Simulation summary

Compound, Space group, System, Theory, Volume per atom [Å³ per atom], experiment
B2 NiAl, Pm-3m, +2% uniaxial strain along [110], EAM (force field), 11.5, unstrained NiAl (Pm-3m): volume 11.96 Å³/atom (diffraction)
trigonal TaWS₂Se₂, "P3m1, trigonal", ε_biax = +1% in the (0001) plane, PBE+D3(BJ), 19.7, -
rock-salt ZrN, "Fm-3m, cubic", -, rVV10, 12.4, volume 11.99 Å³/atom (diffraction)
tetragonal Sr₃ZrHf₂O₉, "P4/mmm, tetragonal", -, CHGNet 0.3.0 (machine-learned potential), 14.4, -
hexagonal Ti₂InN, "P6₃/mmc, hexagonal", 3 GPa, SevenNet-l3i5 (machine-learned potential), 14.3, -
orthorhombic AlH₃, "Pnnm, orthorhombic", -, DFT-PBEsol, 9.5, "volume 9.52 Å³/atom (293 K, diffraction)"
monoclinic Mg₄Ni₃, "C2/m, monoclinic", ε_biax = -4.5% in the (001) plane, MACE-MPA-0 (machine-learned potential), 16.1, -
MgHgS2, P-4m2, -, PBE+D4, 24.4, -
BaS2, C2/c, -, DFT-PBEsol, 28.2, volume 29.04 Å³/atom (diffraction)
FeCoNi2, R-3m, -0.5% biaxial strain in the (0001) plane, AM05, 10.4, -
rhombohedral BaSnO₂F₂, "R3m, rhombohedral", -, SevenNet-0 (machine-learned potential), 15.3, -
monoclinic Hf₅NbC₆, "C2/m, monoclinic", ε_biax = +2.4% in the (001) plane, DFT (r2SCAN), 12.6, -
cubic LiScAuSn, "F-43m, cubic", -, DFT (r2SCAN), 18.5, -
orthorhombic WMoN₂, "Pmc2₁, orthorhombic", ε_biax = -1.6% in the (010) plane, WC, 9.9, -
TiMoRu6, P-6m2, +0.8% biaxial strain in the (11-20) plane, DFT-PBEsol, 13.9, -
hexagonal B₃N₂Sb, "P6₃/mmc, hexagonal", -, rVV10, 14.4, -